Within DFT-PBE, trigonal lutetium scandate [P3m1] is found to have a computed band gap of 3.6 eV.
Within vdW-DF2, hexagonal MoTiS4 [P-6m2] (same cell size and shape as ZrMoS4) is found to have a computed band gap of 0.0 eV.
orthorhombic MoWTiTa [Pmmn] (+3% axial strain along [100] at fixed cross-section) was studied in DFT (r2SCAN), where its computed band gap equals 0.0 eV.
Within DFT (LDA), Sn5STe4 [I4/mmm] (-1.5% uniaxial strain along [001]) is found to have a computed band gap of 0.0 eV.
monoclinic ordered Sn0.5Si0.5O2 [Cc] was studied in HSE06@PBE, where its computed band gap equals 4.8 eV.
tetragonal AlGaCu2S4 [I-4] was studied in DFT-PBE, where its computed band gap equals 1.1 eV.
Within GW (G0W0@PBEsol), orthorhombic Ti2LaKO6 [Amm2] is found to have a computed band gap of 3.6 eV.
In experiments on Ag2KPS4 (I-42m), the optical gap is 2.92 eV (at an unstated temperature, from a Tauc plot). Within LAK, tetragonal Ag2KPS4 [I-42m] is found to have a computed band gap of 2.1 eV.
trigonal YGe2SbTe5 [P3m1] (P = 4 GPa) was studied in GLLB-SC, where its computed band gap equals 0.5 eV.
tetragonal CrNbN2 [P4/mmm] was studied in hybrid DFT (HSE06), where its computed band gap equals 0.0 eV.
tetragonal NbZrPb2O6 [P4/mmm] (uniaxial [110] strain of +3%) was studied in LAK, where its computed band gap equals 0.0 eV.
When AlAs (F-43m) at ambient pressure is measured, the band gap is 2.16 eV. zinc-blende aluminum arsenide (P = 4 GPa) was studied in GW (G0W0@LDA), where its computed band gap equals 1.9 eV.
triclinic HfCa4N4 [P-1] ((100) biaxial strain, ε∥ = +2%, ε⊥ = 0) was studied in PBE0@PBE, where its computed band gap equals 2.8 eV.
As measured, unstrained RuGe (B20 cubic, P213) has a band gap of 0.15 eV (ceramic, electrical resistivity). Within DFT-PBE, cubic RuGe [Pm-3m] (uniaxial [001] strain of -1.2%) is found to have a computed band gap of 0.0 eV.
Within DFT-PBEsol, tetragonal WSiC2 [I-42d] (under biaxial strain of -2% in the (001) plane) is found to have a computed band gap of 0.0 eV.
Experimentally, AgI (phase not stated) has a band gap of 2.8 eV (298 K). AgI [Fm-3m] was studied in PBE0@PBE, where its computed band gap equals 2.5 eV.
Within hybrid DFT (HSE06), rhombohedral WNb4CN4 [R3m] is found to have a computed band gap of 0.0 eV.
orthorhombic IrRu3 [Imm2] (under biaxial strain of -0.8% in the (100) plane) was studied in DFT-PBE, where its computed band gap equals 0.0 eV.
Within DFT-PBEsol, monoclinic In2Al2As3Bi [Pm] is found to have a computed band gap of 0.0 eV.
Within vdW-DF, monoclinic Bi2Sn2Li3 [C2/m] is found to have a computed band gap of 0.0 eV.
Within hybrid DFT (HSE06), trigonal Al4PAs2Sb [P3m1] is found to have a computed band gap of 1.3 eV.
Within DFT-PBEsol, cubic Ru5Ti3 [Im-3m] (same cell size and shape as Ti3Fe5) is found to have a computed band gap of 0.0 eV.
Measurements on WO3 (P6/mmm) find a band gap of 2.81 eV (nanostructure, UV-vis diffuse reflectance). Within DFT-PBE, hexagonal WO3 [P6/mmm] is found to have a computed band gap of 0.7 eV.
Within GW (G0W0@PBEsol), tetragonal Al2BiScO6 [P4/mmm] is found to have a computed band gap of 3.8 eV.